Calculated properties

Zr$_{4}$Hf in P$\bar{6}$m2, Y at the Hf position, 25% Y substitution / r2SCAN meta-GGA / electronic density of states near the Fermi level (within about 0.4 eV) 0.973 states/eV per atom
PtSnSe$_{4}$ in P$\bar{3}$m1, Fe at the Sn position, 1 of 4 replaced / r2SCAN meta-GGA (remark: doubtful: it includes the strain energy of another functional's geometry) / substitutional energy 1.11 eV
HfTiC2 in P4/mmm, (110) surface, 4.5 Å film / MACE-MPA-0 (machine-learned potential) / surface energy σ 1.98 J/m2
Zn$_{4}$MgO$_{5}$ in C2/m, (100) surface, thickness t = 4.3 Å / r²SCAN+D4 / CBM depth below vacuum 4.89 eV [lab value: Zn0.8Mg0.2O (P63mc): electron affinity 3.7 eV (film, UPS and UV-vis Tauc gap)]
TaNbCo4 in F-43m, Zn substituting for Co, 1 in 16 / PET-OMat-S (machine-learned potential) / substitutional energy 0.26 eV
Pd$_{2}$GeSi in Pmn2$_{1}$ / DFT (PBEsol) / E$_{form}$ -0.56 eV atom⁻¹
BaI$_{2}$ in Pnma / DFT-LDA / ε(0) 10.7
Mo$_{2}$Ti$_{2}$TeSe$_{7}$, two-dimensional structure / MACE-MPA-0 (machine-learned potential) / mixing enthalpy ΔH$_{mix}$ with respect to TiMoSe$_{4}$ and TiMoTe$_{4}$ in the same 2D structure 5.561 meV per atom
Sr2TiNbO6 in P4/mmm / DFT (PBEsol) / volume per atom 12.4 Å3/atom
hP12-WB$_{2}$ in P6$_{3}$/mmc, neutral B vacancy (site 1 of 3), supercell size: 48 atoms, chemical potential limit: B-rich / r²SCAN+rVV10 (remark: doubtful: it includes the strain energy of another functional's geometry) / E$_{f}$ 2.72 eV
chalcopyrite GaCuSe$_{2}$ / DFT (PBE) / theoretical energy gap 0.16 eV [lab value: band gap 1.63 eV (chalcopyrite, 298 K, one of two listed values)]
layered hexagonal AlN, (0001) surface, thickness t = 12.6 Å / DFT (PBEsol) / theoretical E$_{g}$ (direct) 3.506 eV [lab value: AlN (F-43m): smallest direct gap 5.93 eV (film, spectroscopic ellipsometry)]